Computed values

Compound, Space group, Case, Method, Remark, Result, experiment
rhombohedral Br12 Co1 Sc7, "R-3, No. 148", -, HSE12, -, theoretical widest gap near the Fermi level 2.021 eV; theoretical gap between filled and empty levels 1.129 eV, -
4H-SnS2, P63mc, "Se substituting for Sn, 25% Se", HSE06+D3, -, theoretical widest gap near the Fermi level 1.134 eV; theoretical gap between filled and empty levels 1.134 eV, "undoped SnS2 (4-layer polytype, P63mc): band gap = 2.22 eV (optical absorption)"
tetragonal Al1 In5 Sb6, "P-4m2, No. 115", "Bi_Sb defect (site 2 of 3), 1 in 24", DFT-r2SCAN, -, theoretical widest gap near the Fermi level 0.241 eV; theoretical gap between filled and empty levels 0.241 eV, -
rhombohedral Ag2 Cl6 Pb1 Sn1, "R3, No. 146", "Te_Cl defect (site 1 of 2), 1 in 24", DFT-HSE06, "doubtful: a missing or small moment may come from starting with too little spin, or none", theoretical widest gap near the Fermi level 2.085 eV; theoretical gap between filled and empty levels 0.000 eV, -
rhombohedral Br6 Mn1 Na2 Pb1, "R3, No. 146", "neutral Vac_Na defect (site 1 of 2), 30-atom cell", DFT-HSE06, -, theoretical widest gap near the Fermi level 3.494 eV; theoretical gap between filled and empty levels 0.000 eV; net spin moment of the cell 14 μB; largest spin moment on one atom 4.557 μB, -
monoclinic S3 Ti1, "P2_1/m, No. 11", "Te_S defect (site 2 of 3), 1 in 24", vdW-DF-cx, -, theoretical widest gap near the Fermi level 0.252 eV; theoretical gap between filled and empty levels 0.252 eV, undoped S3 Ti1 (P21/m): band gap = 1.0 eV
KCrC4H4O10, C2/m, "neutral O vacancy (site 1 of 3), 40-atom cell", DFT-HSE06, -, theoretical widest gap near the Fermi level 4.036 eV; theoretical gap between filled and empty levels 4.036 eV; net spin moment of the cell 6 μB; largest spin moment on one atom 2.583 μB, -
BaUO4, Pbcm, "Pb substituting for Ba, 1 in 4", DD-r²SCANH, -, theoretical widest gap near the Fermi level 4.650 eV; theoretical gap between filled and empty levels 4.650 eV, -